In the lab, C7H3F2N (P21/m) at ambient pressure shows a volume of 11.80 Å³/atom (172 K, diffraction). rVV10 predicts that C7H3F2N (P21/m) (at 4 GPa) has a V/N of 9.5 Å^3/atom.
When unstrained Ni2V (Immm) is measured, the volume is 11.57 Å³/atom (diffraction). MEAM (force field) gives MoPt2-type Ni2V (ε_biax = +2.4% in the (001) plane) (remark: doubtful: it relaxed to a cell whose proportions differ from the given one's by over 8%) a V/N of 12.5 Å^3/atom.
HSE06 gives Sn2PbSrO6 (I-42m) a V/N of 13.3 Å^3/atom.
SevenNet-l3i5+D3(BJ) (machine-learned potential) gives CS2 (Pa-3) a V/N of 25.8 Å^3/atom.
PET-OMat-S (machine-learned potential) predicts that ordered Ga0.625Al0.375As (Cm) (under 2 GPa pressure) has a V/N of 23.0 Å^3/atom.
PET-OMat-S (machine-learned potential) predicts that ScHf2Fe9 (R-3m) (+4.5% biaxial strain in the (0001) plane) has a V/N of 14.3 Å^3/atom.
Stillinger-Weber (force field) gives ordered Zn0.5Cd0.5S0.5Se0.25Te0.25 (C2) a V/N of 25.1 Å^3/atom.
r2SCAN gives SnGe9 (I-4m2) a V/N of 24.0 Å^3/atom.
PBEsol predicts that PbCu2Zr (P63/mmc) has a V/N of 17.2 Å^3/atom.
PBEsol predicts that ordered RuGe0.4Si0.6 (P2/m) has a V/N of 12.8 Å^3/atom.
r2SCAN gives Pb4Cd4S7Se (P3m1) a V/N of 30.4 Å^3/atom.
MACE-MPA-0 (machine-learned potential) gives HfWN2 (P-6) (+1.6% biaxial strain in the (10-10) plane) a V/N of 11.6 Å^3/atom.
r2SCAN predicts that Ga2Mn2Y2B (C2/m) has a V/N of 16.7 Å^3/atom.
r2SCAN predicts that W5MoSrS8 (P1) (under 10 GPa pressure) has a V/N of 17.3 Å^3/atom.
Experimentally, Pt (Fm-3m) has a volume of 15.09 Å³/atom (diffraction). EAM (force field) gives Pt (R-3m) a V/N of 15.2 Å^3/atom.
PBEsol predicts that Sc2C3N6 (R-3c) (at 10 GPa) has a V/N of 11.7 Å^3/atom.
PBEsol+U predicts that AlLiS2 (R-3m) has a V/N of 19.2 Å^3/atom.
PBEsol gives SrB2PbS6 (R-3) a V/N of 23.5 Å^3/atom.
PET-OMAD-S (machine-learned potential) gives BaMg2Au2 (I4/mmm) (+1.5% uniaxial strain along [001]) a V/N of 24.6 Å^3/atom.
r2SCAN+D3(BJ) gives C2H2N2S (Pnma) (under 4 GPa pressure) a V/N of 11.2 Å^3/atom.
r2SCAN predicts that Pt5Sc (P6/mmm) has a V/N of 17.6 Å^3/atom.
PBEsol gives Ca2CdPBi (Cmc21) a V/N of 26.2 Å^3/atom.
PBEsol predicts that Mo2VO8 (P-3m1) has a V/N of 15.1 Å^3/atom.
r2SCAN predicts that Ta2Se5 (C2/c) has a V/N of 24.9 Å^3/atom.
PBEsol predicts that MnPd8 (I4/mmm) has a V/N of 14.4 Å^3/atom.
r2SCAN gives Hf2Ge (I4/mcm) (+0.8% biaxial strain in the (110) plane) a V/N of 19.4 Å^3/atom.
In the lab, unstrained B (R-3m) shows a volume of 7.32 Å³/atom (diffraction). MACE-MPA-0 (machine-learned potential) gives α-B (under uniaxial strain of +0.8% in the [11-20] direction) a V/N of 7.2 Å^3/atom.
PBEsol predicts that Rh2NpGe2 (I4/mmm) (under uniaxial strain of +1.5% in the [001] direction) has a V/N of 17.2 Å^3/atom.
PBEsol gives Au7Ag2In2 (Immm) a V/N of 18.4 Å^3/atom.
In the lab, C2H4O2SSe (Pc) at ambient pressure shows a volume of 11.87 Å³/atom (173 K, diffraction). r2SCAN+D3(BJ) predicts that C2H4O2SSe (Pc) (under 4.5 GPa pressure) has a V/N of 9.7 Å^3/atom.
r2SCAN gives Cu6LaAs2 (P4/mmm) a V/N of 15.5 Å^3/atom.
SevenNet-l3i5 (machine-learned potential) predicts that ordered LaP0.8Sb0.2 (R-3m) has a V/N of 29.0 Å^3/atom.